Simulation summary

crystal & space group & system & method & result & measured \\
\hline
AsCd$_2$Cl & R-3m, #166 & at 6 GPa & GGA-PBE & lattice constant a 4.018 Å; lattice constant c 18.93 Å; density 6.308 g/cm³; mean distance to the nearest neighbour 2.752 Å; shortest distance from Cl to its first shell of neighbours 2.927 Å; longest distance from Cl to its first shell of neighbours 2.927 Å & - \\
PbTaTe3 & P63/mmc & - & GGA-PBEsol & lattice constant a 7.621 Å; lattice constant c 5.746 Å; density 8.860 g/cm³; mean distance to the nearest neighbour 2.932 Å; shortest distance from Te to its first shell of neighbours 2.788 Å; longest distance from Te to its first shell of neighbours 2.788 Å & - \\
1T-Se$_2$Ti & - & at 2 GPa & PBE+D3(BJ) & lattice constant a 3.446 Å; lattice constant c 5.737 Å; density 5.793 g/cm³; mean distance to the nearest neighbour 2.528 Å; shortest distance from Ti to its first shell of neighbours 2.528 Å; longest distance from Ti to its first shell of neighbours 2.528 Å & Se2Ti (P-3m1) at ambient pressure: a = 3.528, c = 6.003 Å; Se2Ti (hexagonal, P-3m1) at ambient pressure: density 5.26 g/cm³ \\
BiNiO$_6$W & C2/m, #12 & - & PBE+U & lattice constant a 15.90 Å; lattice constant b 3.774 Å; lattice constant c 8.101 Å; β of the conventional cell 105.7 ° & - \\
ordered SnS$_{1.25}$Se$_{0.75}$ & P3m1, #156 & +3% biaxial strain in the (0001) plane & PBE+D3(BJ) & lattice constant a 3.838 Å; lattice constant c 22.96 Å; density 4.946 g/cm³; mean distance to the nearest neighbour 2.662 Å; shortest distance from Se to its first shell of neighbours 2.719 Å; longest distance from Se to its first shell of neighbours 2.729 Å & - \\
CoFe$_2$Ni & Pmmm, #47 & +2% biaxial strain in the (001) plane & DFT-LDA & lattice constant a 2.462 Å; lattice constant b 3.503 Å; lattice constant c 4.792 Å; density 9.213 g/cm³; mean distance to the nearest neighbour 2.372 Å; shortest distance from Fe to its first shell of neighbours 2.349 Å & - \\
AlN$_3$Ti$_2$V$_2$ & P6$_3$mc, #186 & - & GGA-PBE & lattice constant a 2.960 Å; lattice constant c 22.95 Å; density 5.086 g/cm³; mean distance to the nearest neighbour 2.135 Å; shortest distance from Ti to its first shell of neighbours 2.023 Å; longest distance from Ti to its first shell of neighbours 2.131 Å & - \\
NiCuAl2 & P4/mmm & +4.5% biaxial strain in the (001) plane & GGA-PBE & lattice constant a 3.060 Å; lattice constant c 5.606 Å; density 5.575 g/cm³; mean distance to the nearest neighbour 2.563 Å; shortest distance from Al to its first shell of neighbours 2.548 Å; longest distance from Al to its first shell of neighbours 3.060 Å & - \\
AgAlTe$_2$ & P-3m1, #164 & -1.5% biaxial strain in the (0001) plane & GGA-PBE & lattice constant a 4.009 Å; lattice constant c 7.178 Å; density 6.483 g/cm³; mean distance to the nearest neighbour 2.881 Å; shortest distance from Al to its first shell of neighbours 2.831 Å; longest distance from Al to its first shell of neighbours 2.831 Å & - \\
C$_3$NbTaW & I4mm, #107 & - & GGA-PBE & lattice constant a 3.146 Å; lattice constant c 13.33 Å; density 12.43 g/cm³; mean distance to the nearest neighbour 2.197 Å & - \\
orthorhombic PtSi & Pnma, #62 & - & GGA-PBEsol & lattice constant a 5.573 Å; lattice constant b 3.610 Å; lattice constant c 5.923 Å; density 12.44 g/cm³; mean distance to the nearest neighbour 2.422 Å; shortest distance from Pt to its first shell of neighbours 2.422 Å & a = 5.577 Å (diffraction, on the paper's own axes), density 12.4 g/cm³ (MnP type) \\
As$_2$EuKPt$_2$ & P-3m1, #164 & - & GGA-PBEsol & lattice constant a 4.196 Å; lattice constant c 9.289 Å; density 8.572 g/cm³; mean distance to the nearest neighbour 2.726 Å & - \\
quartz (O$_2$Si) & P3$_2$21, #154 & +0.5% biaxial strain in the (0001) plane & r2SCAN meta-GGA & lattice constant a 4.949 Å; lattice constant c 5.414 Å; density 2.606 g/cm³; mean distance to the nearest neighbour 1.613 Å; shortest distance from O to its first shell of neighbours 1.613 Å; longest distance from O to its first shell of neighbours 1.617 Å & unstrained O2Si (low quartz (α-quartz), P3121): a = 4.913 Å; unstrained O2Si (β-quartz (low-temperature form, trigonal), P3121): density 2.65 g/cm³ (293 K) \\
OSTi$_2$ & Imm2, #44 & -2% uniaxial strain along [100] & GGA-PBEsol & lattice constant a 2.926 Å; lattice constant b 6.138 Å; lattice constant c 5.357 Å; density 4.964 g/cm³; mean distance to the nearest neighbour 2.216 Å; shortest distance from O to its first shell of neighbours 2.171 Å & - \\
ordered KTa$_{0.5}$Nb$_{0.5}$O$_3$ & Pm, #6 & -1.5% biaxial strain in the (001) plane & GGA-PBEsol & lattice constant a 3.946 Å; lattice constant b 3.920 Å; lattice constant c 8.129 Å; density 5.917 g/cm³; mean distance to the nearest neighbour 2.096 Å; shortest distance from K to its first shell of neighbours 2.760 Å & - \\
F$_4$HgRb$_2$ & I4/mmm, #139 & at 2 GPa & r2SCAN meta-GGA & lattice constant a 4.510 Å; density 5.363 g/cm³; mean distance to the nearest neighbour 2.363 Å; change in volume -4.388 % & F4HgRb2 (I4/mmm) at ambient pressure: a = 4.556 Å (single crystal, single-crystal diffraction) \\